Calculated properties

Task: estimate the r2SCAN meta-GGA result for neutral V_O (4-fold site) in LaYO₃ [P3m1, trigonal] (30-atom cell, from the pure elements).
Answer: energy of formation 7.08 eV

Task: estimate the DFT-LDA result for ordered SiSe₀.₅S₁.₅ [Cm, monoclinic] (remark: doubtful: it includes the strain energy of another functional's geometry).
Answer: enthalpy of formation -0.63 eV atom⁻¹

Task: estimate the DFT (PBEsol) result for neutral V_Al (next to 6 Al and 6 Ti) in TiAl₂ [Cmcm, orthorhombic] (36-atom cell).
Answer: electronic DOS in a window of about ±0.4 eV centered on the Fermi energy 0.719 states/eV per atom

Q: What does DFT (PBEsol) give for Hf_Y in YSc₂N₃ [P3̄m1, trigonal] (1 in 6)?
A: The electronic DOS in a window of about ±0.4 eV centered on the Fermi energy is 0.069 states/eV per atom.

Q: What does HSE06 hybrid DFT give for zinc-blende BP [F4̄3m, cubic]?
A: The calculated smallest valence-to-conduction band gap at the same k-point is 4.332 eV.
Measurements on BP (F-43m) find a smallest direct gap of 4.25 eV (film, photo- and electroreflectance).

Q: What does PBE+D3(BJ) give for a nanosheet of TaWS₂Se₂ [Cm, monoclinic] (1 layer)?
A: The average nearest-neighbor distance ⟨dNN⟩ is 2.477 Å, the out-of-plane distance between the outermost atoms is 3.392 Å, the a is 3.304 Å and the lattice constant b is 5.729 Å.

Task: estimate the PET-OMat-S (machine-learned potential) result for neutral Sb_Te (next to 2 Bi and 1 Sb) in a sheet of Bi₂InSbTe₆ (20-atom cell, from the pure elements).
Answer: energy of formation 1.02 eV

Task: estimate the DFT (PBE) result for Zn₂InAl₃O₈ [Cm, monoclinic].
Answer: volumetric mass density 5.000 g cm⁻³, average nearest-neighbor distance ⟨dNN⟩ 1.929 Å, a 17.25 Å, lattice constant b 3.179 Å, c-axis lattice parameter 5.543 Å and lattice parameter β (conventional cell) 96.53 deg

Task: estimate the PET-OMat-S (machine-learned potential) result for a (110) slab of AlCu [P4/mmm, tetragonal] (3.9 Å film).
Answer: surface formation energy 1.19 J/m2

Q: What does PBE+D3(BJ) give for ordered MoSe₀.₅Te₁.₅ [Pm, monoclinic]?
A: The electronic DOS in a window of about ±0.4 eV centered on the Fermi energy is 0.361 states/eV per atom.

Task: estimate the HSE06@PBE result for a nanosheet of SbPO₄.
Answer: calculated band gap Eg 5.95 eV

Task: estimate the PBE+D3 result for a (100) slab of SiO₂ [I4₁/amd, tetragonal] (5.3 Å film).
Answer: calculated smallest valence-to-conduction band gap at the same k-point 4.194 eV
In experiments on bulk SiO2 (P42/mnm), the optical gap is 8.75 eV (single crystal, 290 K, optical absorption threshold).

Q: What does LAK give for Lu₈Te [P6̄2m, hexagonal] (remark: doubtful: it includes the strain energy of another functional's geometry)?
A: The enthalpy of formation is -0.28 eV atom⁻¹.

Task: estimate the DFT (PBEsol) result for a (001) slab of PtPdSe₄ [P2₁/c, monoclinic] (8.9 Å film).
Answer: conduction band minimum below the vacuum level 4.50 eV

Q: What does DFT (PBEsol) give for a (100) slab of Co₆Pd [C2/m, monoclinic] (7.8 Å film)?
A: The magnetic moment per atom is 1.59 μB per atom.

Q: What does MACE-MPA-0 (machine-learned potential) give for a neutral O interstitial in Ge3Si3N8 [C2] (28-atom cell, from the pure elements)?
A: The energy of formation is 1.48 eV.

Q: What does HSE03 give for the (110) surface of Si3C2Ge [C2221] (13.6 Å film)?
A: The calculated smallest valence-to-conduction band gap at the same k-point is 1.062 eV.

Q: What does SCAN give for a (010) slab of TiSi (about 8 Å thick, with Ta for the outermost Ti)?
A: The work function φ is 3.96 eV.

Task: estimate the DFT (PBEsol) result for a (0001) slab of A-type La₂O₃ (18.1 Å film).
Answer: valence band maximum below the vacuum level 5.51 eV

Task: estimate the SevenNet-0 (machine-learned potential) result for Pb2ZrTiO6 [P4/mmm].
Answer: enthalpy of formation -2.36 eV atom⁻¹

Task: estimate the r2SCAN meta-GGA result for ordered Si₀.₅Ge₀.₅ [I4̄m2, tetragonal].
Answer: calculated band gap Eg 0.66 eV
In experiments on Si0.5Ge0.5 (alloy, amorphous), the optical gap is 1.45 eV (film, hydrogenated a-Si,Ge:H, about 50 at.% Ge, glow discharge, Tauc plot).

Q: What does DFT-LDA give for P substituting for Se (site 2 of 5) in W4Se5Te3 [P3m1] (20% P)?
A: The calculated gap between the highest occupied and lowest unoccupied levels is 0.000 eV.

Task: estimate the DFT (PBE) result for a (010) slab of MgZn₂O₃ [Imm2, orthorhombic] (14.7 Å film).
Answer: valence band maximum below the vacuum level 6.12 eV

Q: What does DFT (PBE) give for Cu substituting for Ni (site 1 of 2) in PtNi3Al4 [P4/mmm] (1 in 12)?
A: The electronic DOS in a window of about ±0.4 eV centered on the Fermi energy is 0.384 states/eV per atom.